When CrPtAl in P63/mmc is calculated with GGA-PBEsol (remark: not the ground state), the elastic constant C13 is 71.38 GPa, the elastic constant C33 is 158.7 GPa, the elastic constant C44 is 31.32 GPa, the largest spin moment on one atom is 2.846 μB, the Poisson's ratio (Hill average) is 0.333 and the longitudinal speed of sound in a polycrystal is 4.466 km/s. When MgNdNi2P2 in P-3m1 is calculated with r²SCAN (remark: doubtful: it relaxed to a cell whose proportions differ from the given one's by over 8%), the transverse speed of sound in a polycrystal is 2.913 km/s and the elastic Debye temperature is 383.1 K. We ran HSE06 on tetragonal MnSbSr in P4/nmm (pressure: 4.5 GPa) and found that its density of states within about 0.2 eV of the Fermi level is 0.338 states/eV per atom, its spin polarisation near the Fermi level is -96.55 %, its shear modulus (Hill average) is 35.88 GPa, its Young's modulus (Hill average) is 90.44 GPa, its elastic constant C11 is 112.5 GPa and its elastic constant C12 is 40.93 GPa. We ran HSE06 on Li2SnGeS4 in Cm and found that its calculated smallest direct gap is 2.709 eV and its hole mass (harmonic mean over directions) is 0.736 m_e. We ran MACE-MPA-0 (machine-learned potential) on cubic CdCl$_3$Rb in Pm-3m (at the lattice parameters of RbMnCl$_3$) and found that its longitudinal speed of sound in a polycrystal is 4.386 km/s, its transverse speed of sound in a polycrystal is 2.131 km/s and its elastic Debye temperature is 239.7 K. When Ba2MnWO6 in C2/m (on the lattice of Sr2MnWO6) is calculated with r²SCAN, the shear modulus (Hill average) is 87.23 GPa, the Young's modulus (Hill average) is 227.0 GPa, the largest spin moment on one atom is 4.257 μB, the Poisson's ratio (Hill average) is 0.301, the longitudinal speed of sound in a polycrystal is 6.245 km/s and the transverse speed of sound in a polycrystal is 3.330 km/s. Experimentally, Ba2MnWO6 (Fm-3m) has an ordered moment of 4.5 μB (for Mn, give or take 0.1, at 2 K, by neutron diffraction, on a powder). When 1T-MnTe$_2$ in P-3m1 is calculated with LDA, the energy of formation is -0.12 eV/atom. In the lab, MnTe2 (Pa-3) shows a formation enthalpy of -125 kJ/mol (at 298 K, from electromotive forces at 300–450 K). When N in P63/mmc (at 0.5 GPa) is calculated with rev-vdW-DF2, the median energy of the optical transitions is 10.87 eV. We ran TASK on Cs2AuAs in Cmcm (on the lattice of Cs2AuSb) and found that its mean electron mass is 0.57 m_e. We ran HSE06+D3(BJ) on orthorhombic CClN in Pmmn and found that its calculated smallest direct gap is 7.244 eV. We ran GGA-PBEsol on rhombohedral FH$_4$K$_5$ in R-3m and found that its calculated band gap is 3.30 eV. When Ir3TiAl4 in P2/m is calculated with LDA, the calculated band gap is 0.00 eV.